MgCdHg4S6 (Cm, no. 8) | DFT (r2SCAN) | V/N: 25 Å^3/atom
BaHAt (P4/nmm, no. 129) | PET-MAD-S 1.6 (machine-learned potential) | V/N: 32 Å^3/atom
Hf3Zr3Fe8In2 (Cm, no. 8) | PET-OMat-S (machine-learned potential) | V/N: 15 Å^3/atom
CuAuAgIn2Sn (Pmm2, no. 25) | DFT (PBEsol) | V/N: 21 Å^3/atom
Ca2LaSbO6 (P2_1/c, no. 14) | MACE-MPA-0 (machine-learned potential) | V/N: 14 Å^3/atom
MoPd4 (R-3m, no. 166) | r2SCAN+D3(BJ)-ATM | V/N: 15 Å^3/atom
Mg2Ge2PAs3 (P1, no. 1) | DFT (PBEsol) | V/N: 24 Å^3/atom
VIrRhCo (P2/m, no. 10) | DFT (PBEsol) | V/N: 12 Å^3/atom
Hf4CN (Cmmm, no. 65) | MACE-MPA-0 (machine-learned potential) | V/N: 16 Å^3/atom
Ti2V2Si2C (Cm, no. 8) | DFT (PBEsol) | V/N: 13 Å^3/atom
B2 CoAl | MS1 | V/N: 11 Å^3/atom
AgInSeSO8 (Cm, no. 8) | hybrid DFT (HSE06) | V/N: 15 Å^3/atom
ZnLaSn (I4/mmm, no. 139) | SOGGA11 | V/N: 27 Å^3/atom
Ba3TaNbCrO9 (P3m1, no. 156) | DFT (PBEsol) | V/N: 13 Å^3/atom
LuCuO3 (R-3c, no. 167) | BEEF-vdW | V/N: 11 Å^3/atom
TiW2NbO8 (Imm2, no. 44) | DFT (r2SCAN) | V/N: 11 Å^3/atom
Sn3CdTe4 (Cmmm) | PET-OMAD-S (machine-learned potential) | V/N: 30 Å^3/atom
CoAg3Cu2 (C2/m, no. 12) | DFT (r2SCAN) | V/N: 15 Å^3/atom
AgGa2AsTe2 (I-4m2, no. 119) | PET-OMAD-S+D3(BJ) (machine-learned potential) | V/N: 26 Å^3/atom
Fe4Co3PtNi2 (P4mm, no. 99) | DFT (r2SCAN) | V/N: 12 Å^3/atom
Nb2CoPtGe2 (Pmc2_1, no. 26) | SevenNet-l3i5 (machine-learned potential) | V/N: 15 Å^3/atom
GaAs (Cmc2_1, no. 36) | PET-OMat-S (machine-learned potential) | V/N: 24 Å^3/atom; vs observed: GaAs (F-43m): volume = 22.59 Å³/atom (diffraction)
ZrCr2Al4 (I4/mmm, no. 139) | DFT (PBEsol) | V/N: 15 Å^3/atom
Si6CSn4Ge (P1, no. 1) | DFT (r2SCAN) | V/N: 22 Å^3/atom